Simulation summary

When a (11$\bar{2}$0)-oriented AuCrTe$_2$ surface (R$\bar{3}$m, no. 166) (9.9 Å thick layer) is calculated with PBEsol, the magnetization M is 0.76 μB/atom.
We ran PBEsol on Br$_6$MgMn (P$\bar{1}$, no. 2) (remark: doubtful: it relaxed to a cell whose proportions differ from the given one's by over 8%) and found that its magnetization M is 0.38 μB/atom.
We ran HSE06 on MgAgAs-type AuSnTm and found that its magnetization M is 0.61 μB/atom.
We ran vdW-DF on Ba$_2$O$_4$V (Fmmm, no. 69) (remark: doubtful: the result may owe much to the strain of another method's geometry) and found that its magnetization M is 0.14 μB/atom.
We ran HSE06 on the (10-10) surface of LaVN2 (P3121) (16.0 Å film) and found that its magnetization M is 0.29 μB/atom.
When Ti2NiAl3 (P63/mmc) is calculated with HSE12s, the magnetization M is 0.50 μB/atom.
Experimentally, Fe0.3Ni0.7 (alloy, Fm-3m) has a saturation moment per atom of 1.26 μB (magnetisation). We ran r2SCAN on Fe3Ni7 (C2/m) and found that its magnetization M is 1.41 μB/atom.
In the lab, AlCe (Cmcm) shows a saturation moment per atom of 0.8 μB (in a saturating field, 2 K, magnetisation at 140 kOe). We ran PBEsol+SOC on AlCe (Cmcm, no. 63) and found that its magnetization M is 0.24 μB/atom.
We ran PBEsol on a (010) film of CoFe$_2$Pt$_3$ (film thickness ca. 11 Å, Miller indices {110} in the underlying tetragonal lattice, Mn substitution at the outermost Fe positions) and found that its magnetization M is 1.57 μB/atom.
When a (11$\bar{2}$0)-oriented CCrMoN surface (P$\bar{3}$m1, no. 164) (6.9 Å thick layer) is calculated with PBEsol, the magnetization M is 0.13 μB/atom.
When the (11-20) surface of RuCo2Ni (P-6m2) (5.1 Å film) is calculated with HSE06, the magnetization M is 1.72 μB/atom.
We ran HSE06 on a (001)-oriented Cr$_2$Pt$_8$V surface (Immm, no. 71) (11.5 Å thick layer) and found that its magnetization M is 0.74 μB/atom.
We ran r2SCAN on Co$_8$HfRu$_2$Zr (P$\bar{4}$m2, no. 115) and found that its magnetization M is 1.27 μB/atom.
When a (110)-oriented AlCo$_2$NiPt$_2$ surface (P4mm, no. 99) (3.8 Å thick layer) is calculated with r2SCAN (remark: doubtful), the magnetization M is 0.83 μB/atom.
When the (100) surface of CrCo3 (I4/mmm) (5.2 Å film) is calculated with r2SCAN, the magnetization M is 2.27 μB/atom.
When a (010)-oriented cotunnite-type europous chloride surface (4.4 Å thick layer) is calculated with vdW-DF2, the magnetization M is 2.33 μB/atom.